formula & symmetry & system & theory & result & experiment \\
\hline
BaYCuTe3 & Cmcm & - & r2SCAN+rVV10 & electron effective mass 0.51 m0 & - \\
matlockite-type BaIF & - & - & HSE06 & computed E$_g$^dir 5.06 eV & - \\
CdV2O6 & C2/m & - & HSE06 & ΔE$_f$ -2.17 eV/atom & - \\
YMnB (yttrium manganese boride) & Cmcm & - & r²SCAN & bulk modulus B$_0$ 74 GPa & - \\
BaW$_2$O$_6$ (barium tungsten oxide) & Cmcm & - & r²SCAN & density ρ 7.89 g/cm³; energy above the convex hull of competing phases 42 meV per atom; cohesion energy 6.47 eV/atom; density of states at the Fermi level 0.28 per eV per atom & - \\
CaPdF$_6$ (calcium palladium fluoride) & R$\bar{3}$ & - & PBE0 & net spin moment 0.00 Bohr magnetons per atom & - \\
ordered Mg$_{0.5}$Cd$_{0.5}$Te & P3m1 & - & r2SCAN+rVV10 & cell volume per atom 34.0 Å³ per atom & - \\
intermetallic La$_3$IrCd$_3$ & Fd$\bar{3}$m & (211) surface & r²SCAN & surface energy 0.89 J m-2 & - \\
BaLa2ZnO5 & I4/mcm & - & r2SCAN+rVV10 & bulk modulus B$_0$ 122 GPa & - \\
NaIn$_2$AsSe$_2$ & I$\bar{4}$m2 & - & r2SCAN+rVV10 & net spin moment 0.00 Bohr magnetons per atom & - \\
tetragonal double perovskite Sr$_2$GaSbO$_6$ & - & - & HSE06 & net spin moment 0.00 Bohr magnetons per atom & - \\
ScSe3 & P21/m & (10-2) surface & r2SCAN+rVV10 & workfunction 5.72 eV & - \\
intermetallic TiV$_8$W$_3$ & P3m1 & (10$\bar{1}$3) surface & r²SCAN & surface energy 3.11 J m-2 & - \\
ordered BeGe$_{0.5}$Si$_{0.5}$N$_2$ & I$\bar{4}$ & Bi$_{\mathrm{Si}}$ & r2SCAN, against HSE06's band edges & donor level below the CBM 1.72 eV; E$_A$ − E$_V$ 3.98 eV; distance of the deepest charge transition level from the closer band edge 1.72 eV & - \\
Ca$_2$ZnAsN & P2$_1$/m & - & r2SCAN+rVV10 & bulk modulus B$_0$ 67 GPa & - \\
Th$_2$S$_3$ (thorium sulfide) & Pnma & (101) surface & RPBE & O adsorption energy (RPBE) -2.828 eV & - \\
Cu$_6$TiMoSe$_8$ (copper titanium molybdenum selenide) & P$\bar{4}$2m & - & r²SCAN & bulk modulus B$_0$ 39 GPa & - \\
YTaGe (yttrium tantalum germanide) & P4/nmm & - & r²SCAN & density ρ 8.98 g/cm³; energy above the convex hull of competing phases 4 meV per atom; cohesion energy 6.02 eV/atom; density of states at the Fermi level 0.31 per eV per atom & - \\
Sc$_5$W$_2$C$_7$ (scandium tungsten carbide) & Cmmm & - & r2SCAN+rVV10 & net spin moment 0.00 Bohr magnetons per atom & - \\
InRu$_2$O$_6$ (indium ruthenium oxide) & P321 & - & r²SCAN & ΔE$_f$ -1.19 eV/atom & - \\
intermetallic TiCuIn & Cmcm & - & r²SCAN & ΔE$_f$ -0.17 eV/atom & - \\
YSeF & Cmcm & - & r²SCAN & cell volume per atom 21.9 Å³ per atom & YSeF (Pnma): volume = 21.28 Å³/atom (diffraction) \\
intermetallic Ca$_4$Mg$_3$Al$_5$ & P6$_3$/mmc & - & r2SCAN+rVV10 & cell volume per atom 23.4 Å³ per atom & - \\
intermetallic Fe$_{13}$Ag$_3$ & P4/mmm & - & r²SCAN & density ρ 8.42 g/cm³; energy above the convex hull of competing phases 255 meV per atom; cohesion energy 4.07 eV/atom; density of states at the Fermi level 0.86 per eV per atom & - \\
Pb16Ti7SnO32 & Cm & - & r2SCANh & cell volume per atom 17.9 Å³ per atom & - \\
MgFeCrO4 & P4122 & - & r2SCANh & net spin moment 0.29 Bohr magnetons per atom & - \\
intermetallic Ti$_2$ReIn & Fm$\bar{3}$m & (100) surface & r²SCAN & surface energy 2.17 J m-2 & - \\
ordered In$_{0.875}$Ga$_{0.125}$Sb & F$\bar{4}$3m & - & HSE06+D3 & computed energy band gap 0.47 eV & - \\
Cr$_3$IrN (chromium iridium nitride) & Pm$\bar{3}$m & (111) surface & r²SCAN & workfunction 4.88 eV & - \\
TmRu2Si2 & I4/mmm & - & r²SCAN & ΔE$_f$ -0.97 eV/atom & - \\
AgAl$_7$W$_{12}$O$_{48}$ (silver aluminum tungsten oxide) & P1 & - & r²SCAN & cell volume per atom 15.4 Å³ per atom & - \\
Sr16Ge16O47S & I4/mmm & - & r2SCAN, over all directions & electron effective mass 0.18 m0 & - \\